Simulation summary

| formula | symmetry | system | theory | remark | result | experiment |
|---|---|---|---|---|---|---|
| BiInS3 | R3m | - | HSE06+D3 | - | calculated bandgap 1.9 eV | BiInS3 (Pnma): band gap = 1.3 eV (film, 500 nm, optical absorption) |
| Sr2PtAuGa12 | I4/mmm | - | TASK | - | density of states within about 0.4 eV of the Fermi energy 0.239 states/eV per atom | - |
| In3GaS4 | Cm | -2% biaxial strain in the (100) plane | rev-vdW-DF2 | - | harmonic average of the effective mass of holes over crystal directions 0.310 mₑ; E_strained − E_unstrained 6.480 meV/atom; average in-plane stress (tensile positive) -2.024 GPa | - |
| Sn4CSi3 | Amm2 | - | MACE-MPA-0 (machine-learned potential) | - | compression modulus 65 GPa | - |
| cubic perovskite BaSiO3 | - | - | WC | doubtful | harmonic average of the effective mass of holes over crystal directions 0.880 mₑ | - |
| MnPtNiGa | F-43m | - | r²SCAN | - | density of states within about 0.2 eV of the Fermi energy 0.599 states/eV per atom; avg. Fermi velocity vF 5.068 10⁵ m/s; spin polarization near the Fermi level -42.51 %; maximum atom-resolved spin moment 3.857 Bohr magnetons | - |
| Ti3NbC2N2 | R3m | -4.5% [11-20] uniaxial strain, lateral dimensions fixed | HSE | - | calculated bandgap 0.0 eV | - |
| K2SeCl4I2 | I4/mmm | - | LDA | without LO-TO splitting | ω_max(Γ) 293 cm-1 | - |